zinc silicon nitride (I-42d), temperature: 300 by DFT (r2SCAN) -> lattice thermal conductivity in its best direction at 300 K by the Boltzmann equation in r2SCAN 57.65 W/(m K), mean lattice thermal conductivity with one isotope of each element at 300 K by the Boltzmann equation in r2SCAN 56.43 W/(m K), share of the heat-carrying phonons' scattering that is by four-phonon collisions at 300 K by the Boltzmann equation in r2SCAN 4.0 %, free path beyond which half of the heat is carried at 300 K by the Boltzmann equation in r2SCAN 628.2 nm, lattice thermal conductivity along a at 300 K by the Boltzmann equation in r2SCAN 52.04 W/(m K), lattice thermal conductivity along b at 300 K by the Boltzmann equation in r2SCAN 52.04 W/(m K)
chalcopyrite CuBSe2 (I-42d), temperature: 300 by r²SCAN+rVV10 -> lattice thermal conductivity in its best direction at 300 K by the Boltzmann equation in r2SCAN 8.46 W/(m K), mean lattice thermal conductivity with one isotope of each element at 300 K by the Boltzmann equation in r2SCAN 8.27 W/(m K), share of the heat-carrying phonons' scattering that is by four-phonon collisions at 300 K by the Boltzmann equation in r2SCAN 6.8 %, free path beyond which half of the heat is carried at 300 K by the Boltzmann equation in r2SCAN 105.7 nm, lattice thermal conductivity along a at 300 K by the Boltzmann equation in r2SCAN 7.72 W/(m K), lattice thermal conductivity along b at 300 K by the Boltzmann equation in r2SCAN 7.72 W/(m K)
LiAg3Si2O6 (C2/m) by r²SCAN+rVV10 -> lattice thermal conductivity in its best direction at 300 K by the Boltzmann equation in r2SCAN 40.48 W/(m K)
KNaSnSi3As6 (C2/c), temperature: 300 by DFT (r2SCAN) -> lattice thermal conductivity in its best direction at 300 K by the Boltzmann equation in r2SCAN 0.81 W/(m K), mean lattice thermal conductivity with one isotope of each element at 300 K by the Boltzmann equation in r2SCAN 0.67 W/(m K), share of the heat-carrying phonons' scattering that is by four-phonon collisions at 300 K by the Boltzmann equation in r2SCAN 25.3 %, free path beyond which half of the heat is carried at 300 K by the Boltzmann equation in r2SCAN 6.5 nm, lattice thermal conductivity along a at 300 K by the Boltzmann equation in r2SCAN 0.81 W/(m K), lattice thermal conductivity along b at 300 K by the Boltzmann equation in r2SCAN 0.81 W/(m K)
GaGeP (P3m1), temperature: 300 by DFT (r2SCAN) -> lattice thermal conductivity in its best direction at 300 K by the Boltzmann equation in r2SCAN 45.05 W/(m K), mean lattice thermal conductivity with one isotope of each element at 300 K by the Boltzmann equation in r2SCAN 43.34 W/(m K), share of the heat-carrying phonons' scattering that is by four-phonon collisions at 300 K by the Boltzmann equation in r2SCAN 8.0 %, free path beyond which half of the heat is carried at 300 K by the Boltzmann equation in r2SCAN 295.0 nm, lattice thermal conductivity along a at 300 K by the Boltzmann equation in r2SCAN 45.05 W/(m K), lattice thermal conductivity along b at 300 K by the Boltzmann equation in r2SCAN 45.05 W/(m K)
Pt16Sn15S17 (R3), temperature: 300 by DFT (r2SCAN) -> lattice thermal conductivity in its best direction at 300 K by the Boltzmann equation in r2SCAN 7.71 W/(m K), mean lattice thermal conductivity with one isotope of each element at 300 K by the Boltzmann equation in r2SCAN 7.39 W/(m K), share of the heat-carrying phonons' scattering that is by four-phonon collisions at 300 K by the Boltzmann equation in r2SCAN 3.3 %, free path beyond which half of the heat is carried at 300 K by the Boltzmann equation in r2SCAN 140.5 nm, lattice thermal conductivity along a at 300 K by the Boltzmann equation in r2SCAN 7.09 W/(m K), lattice thermal conductivity along b at 300 K by the Boltzmann equation in r2SCAN 7.09 W/(m K)
In2S3 (R-3c) by DFT (r2SCAN) -> lattice thermal conductivity in its best direction at 300 K by the Boltzmann equation in r2SCAN 4.45 W/(m K)
wakefieldite (yttrium orthovanadate), temperature: 300 by DFT (r2SCAN) -> lattice thermal conductivity in its best direction at 300 K by the Boltzmann equation in r2SCAN 11.40 W/(m K), mean lattice thermal conductivity with one isotope of each element at 300 K by the Boltzmann equation in r2SCAN 9.24 W/(m K), share of the heat-carrying phonons' scattering that is by four-phonon collisions at 300 K by the Boltzmann equation in r2SCAN 8.0 %, free path beyond which half of the heat is carried at 300 K by the Boltzmann equation in r2SCAN 22.9 nm, lattice thermal conductivity along a at 300 K by the Boltzmann equation in r2SCAN 8.14 W/(m K), lattice thermal conductivity along b at 300 K by the Boltzmann equation in r2SCAN 8.14 W/(m K) [observed: thermal conductivity = 8.9 W/(m K) (in the basal plane, 295 K, quasi-one-dimensional flash method)]
CuBe3AlO5 (R3m), temperature: 300 by DFT (r2SCAN) -> lattice thermal conductivity in its best direction at 300 K by the Boltzmann equation in r2SCAN 116.35 W/(m K), mean lattice thermal conductivity with one isotope of each element at 300 K by the Boltzmann equation in r2SCAN 92.12 W/(m K), share of the heat-carrying phonons' scattering that is by four-phonon collisions at 300 K by the Boltzmann equation in r2SCAN 4.4 %, free path beyond which half of the heat is carried at 300 K by the Boltzmann equation in r2SCAN 53.0 nm, lattice thermal conductivity along a at 300 K by the Boltzmann equation in r2SCAN 116.35 W/(m K), lattice thermal conductivity along b at 300 K by the Boltzmann equation in r2SCAN 116.35 W/(m K)
zinc-blende ruthenium carbide, temperature: 300 by DFT (r2SCAN) -> lattice thermal conductivity in its best direction at 300 K by the Boltzmann equation in r2SCAN 133.06 W/(m K), mean lattice thermal conductivity with one isotope of each element at 300 K by the Boltzmann equation in r2SCAN 168.26 W/(m K), share of the heat-carrying phonons' scattering that is by four-phonon collisions at 300 K by the Boltzmann equation in r2SCAN 7.0 %, free path beyond which half of the heat is carried at 300 K by the Boltzmann equation in r2SCAN 204.9 nm, lattice thermal conductivity along a at 300 K by the Boltzmann equation in r2SCAN 133.06 W/(m K), lattice thermal conductivity along b at 300 K by the Boltzmann equation in r2SCAN 133.06 W/(m K)
Be2SiO4 (R-3), temperature: 300, grain: 1000 by DFT (r2SCAN) -> lattice thermal conductivity in its best direction at 300 K by the Boltzmann equation in r2SCAN 80.73 W/(m K), mean lattice thermal conductivity with one isotope of each element at 300 K by the Boltzmann equation in r2SCAN 61.36 W/(m K), share of the heat-carrying phonons' scattering that is by four-phonon collisions at 300 K by the Boltzmann equation in r2SCAN 2.8 %, free path beyond which half of the heat is carried at 300 K by the Boltzmann equation in r2SCAN 167.4 nm, lattice thermal conductivity along a at 300 K by the Boltzmann equation in r2SCAN 50.90 W/(m K), lattice thermal conductivity along b at 300 K by the Boltzmann equation in r2SCAN 50.90 W/(m K)
LuY2Ga3O9 (P63cm), temperature: 300 by DFT (r2SCAN) -> lattice thermal conductivity in its best direction at 300 K by the Boltzmann equation in r2SCAN 15.17 W/(m K), mean lattice thermal conductivity with one isotope of each element at 300 K by the Boltzmann equation in r2SCAN 12.23 W/(m K), share of the heat-carrying phonons' scattering that is by four-phonon collisions at 300 K by the Boltzmann equation in r2SCAN 3.0 %, free path beyond which half of the heat is carried at 300 K by the Boltzmann equation in r2SCAN 115.1 nm, lattice thermal conductivity along a at 300 K by the Boltzmann equation in r2SCAN 10.63 W/(m K), lattice thermal conductivity along b at 300 K by the Boltzmann equation in r2SCAN 10.63 W/(m K)